* Mo3VSe4Te4 [Pm, No. 6], -4.5% [010] uniaxial strain: OFR2 N(E) within ~0.4 eV of E_F 0.399 states/eV per atom
* ordered Mg0.4Hg0.6Se [I-4m2, No. 119], with the lattice vectors of Mg2Hg3S5: r²SCAN median optical transition energy 5.184 eV
* Sn4SO7 [R3, No. 146]: PBEsol atomic volume 12.1 Å³ per atom
* MnFeSn [Pnma, No. 62], biaxially strained by -3.6% in the (001) plane, cell otherwise fixed: r²SCAN calculated bandgap 0.00 eV
* ZrSn2O6 [P-31m, No. 162]: GW (G0W0@HSE06) calculated E_g^dir 5.602 eV
* C4H10N2S4 [P21/c, No. 14]: PET-OMAD-S+D3(BJ) (machine-learned potential) atomic volume 11.3 Å³ per atom
* NbRuCoAl [F-43m, No. 216]: r²SCAN net magnetization 0.25 μB per atom
* Ir2AgRu4 [Imm2]: LDA N(E) within ~0.2 eV of E_F 0.993 states/eV per atom
* AgCNS [C2/c], -1.5% biaxial strain in the (100) plane: PBEsol (remark: doubtful: it relaxed to a cell whose proportions differ from the given one's by over 8%) orientationally averaged effective hole mass (harmonic average) 1.107 mₑ, strain energy 0.173 meV atom⁻¹, avg. in-plane stress (+ = tension) -0.124 GPa
* InAl5As5Sb [Cm, No. 8]: PBEsol atomic volume 24.7 Å³ per atom
* AgCu3Sn3 [I4mm, No. 107]: MS-PBEl (remark: doubtful: it includes the strain energy of another functional's geometry) ΔE_f 0.07 eV per atom
* Zr3WSe8 [R-3m, No. 166]: rVV10 calculated bandgap 0.00 eV
* Y2Hf2Rh3 [R-3m, No. 166]: SevenNet-0 (machine-learned potential) atomic volume 21.8 Å³ per atom
* Li2MnCl4 [I-4], spins 120° spiral: PBEsol+U largest local spin magnetic moment μ_spin 4.572 μB, energy relative to the ferromagnetically initialized state -0.731 meV per Mn atom
* Mg2Hg3SeSTe3 [C2221], on the lattice of Mg2Cd3SeSTe3: PBEsol average electron effective mass 0.06 mₑ
* Ti4PbSiC2 [P-6m2, No. 187]: MS1 atomic volume 14.2 Å³ per atom
* Sc2ZnAl [P4/mmm, No. 123]: r²SCAN bulk modulus K 82 GPa
* MgSbSe3 [R-3]: TM calculated bandgap 1.16 eV
* Ca2Pd2TeSeO12 [C2, No. 5]: MACE-MPA-0 (machine-learned potential) atomic volume 13.2 Å³ per atom
* TiVO4 [Pmn21, No. 31], with the lattice vectors of VWO4: PBEsol net magnetization 0.17 μB per atom
* MAX-phase Ti2GaN, +1.6% [1-100] uniaxial strain: AM05 N(E) within ~0.2 eV of E_F 0.422 states/eV per atom
* Cu2GeS3 [Imm2]: PBEsol+D3(BJ) N(E) within ~0.2 eV of E_F 0.093 states/eV per atom
* Sr2Ge3Se8 [C2/m, No. 12], at 4 GPa: HSE06 calculated bandgap 0.43 eV
* AuCu3-type YSn3 [Pm-3m]: r²SCAN elastic stiffness coefficient c44 28.74 GPa, Poisson's ratio (Hill) 0.370, isotropic aggregate V_P 3.496 km s⁻¹, isotropic aggregate V_S 1.586 km s⁻¹, Debye temperature derived from elastic moduli 179.9 K [experiment: Debye temperature = 210 K (calorimetric)]